Computed values

Crystal, Space group, System, Theory, Calculated band gap [eV], observed
(11-20) Ca2SbBr surface, "P-6m2, No. 187", 10.6 Å film, SCAN, 1.50, -
(110) chalcopyrite copper gallium diselenide surface, "I-42d, No. 122", 8.0 Å film, HSEsol, 1.97, "bulk CuGaSe2 (I-42d): band gap 1.69 eV (single crystal, listed with 7.7 K photoluminescence data)"
(100) NbTa5C6 surface, "C2/m, No. 12", 9.4 Å film, PBEsol, 0.00, -
MgCl2, Pmma, "sheet, 1 layer", LDA, 4.45, bulk MgCl2 (R-3m): band gap 7.5 eV (estimated from Cl K X-ray emission and absorption spectra)
wurtzite indium nitride, -, -, HSE06, 0.72, "band gap 0.7 eV (wurtzite, 298 K, approximate)"
CdZnSeS, R3m, -, revPBE, 0.70, "Cd0.5Zn0.5S0.5Se0.5 (wurtzite, P63mc): band gap 2.43 eV (film, 300 K, optical transmission)"
alpha-lithium gallate, -, -, HSE06@PBE, 5.71, "LiGaO2 (orthorhombic, Pna21): band gap 5.6 eV"
ordered Al0.5In1.5O3, "Cm, No. 8", -, HSE06@PBE, 2.35, -
NiCo4Fe3, "Amm2, No. 38", -, PBEsol, 0.00, -
NiCoBeGe, "F-43m, No. 216", -, PBE, 0.00, -
MgZn2O3, Imm2, -, PBE0@PBE, 3.98, "MgZn2O3 (alloy, P63mc): band gap 3.99 eV (film, optical transmission)"
(110) GaInAlPSb2 surface, "C2221, No. 20", 17.2 Å film, PBE0@PBE, 1.92, -
(11-20) CuPt-ordered InP0.5As0.5 surface, -, 4.2 Å film, LDA, 1.72, -
Rb3OBr, Pm-3m, -, HSEsol, 1.49, -
ordered W0.5Mo0.5Te2, "Pmma, No. 51", "freestanding sheet, 2 layers", rev-vdW-DF2, 0.99, -
(10-10) mercury sulfide surface, "P63mc, No. 186", 11.0 Å film, PBE, 0.41, bulk HgS (phase not stated): band gap 2.0 eV (pigment vermilion)